Computed values

GGA-PBEsol run on GaGe2SbS5, isolated sheet finished: computed smallest direct gap = 0.682 eV
HSE06@PBE run on ordered Cd0.625Zn0.375Se in Cm, #8 finished: computed smallest direct gap = 1.402 eV
DFT-LDA run on BST50 in I4mm, #107 finished: computed smallest direct gap = 1.756 eV; vs lab value: BaSrTi2O6 (alloy, Pm-3m): smallest direct gap = 3.96 eV (film, optical transmittance)
HSE06 hybrid DFT run on OsGe (osmium germanide) in P2_13, #198, constrained to the OsSi lattice finished: computed smallest direct gap = 0.905 eV
HSE06 hybrid DFT run on HfZr2TiO8 (hafnium zirconium titanium oxide) in I-42m, #121 finished: computed smallest direct gap = 5.345 eV
DFT-LDA run on AlB4N5 in R3m finished: computed smallest direct gap = 3.931 eV
HSE06@PBE run on LaYAl2O6 in Imm2 finished: computed smallest direct gap = 6.087 eV
DFT-LDA run on Ge2Sb2Se5 in P-3m1 (remark: doubtful: the gap is so narrow that the bands may be crossed or inverted) finished: computed smallest direct gap = 0.120 eV
GLLB-SC run on MoSSe, sheet, +1.2% uniaxial strain along a shortest lattice vector finished: computed smallest direct gap = 2.082 eV
DFT-LDA run on tungsten ditelluride, isolated sheet finished: computed smallest direct gap = 1.243 eV
DFT-LDA run on Sc2PbZrO6 (scandium lead zirconium oxide) in Pmn2_1, #31 finished: computed smallest direct gap = 2.960 eV
WC run on BaTiO3 in Amm2, at 2.5 GPa finished: computed smallest direct gap = 2.233 eV; vs lab value: BaTiO3 (tetragonal, P4mm) at ambient pressure: smallest direct gap = 3.13 eV (single crystal, 298 K, from k^2 extrapolation, optical absorption edge)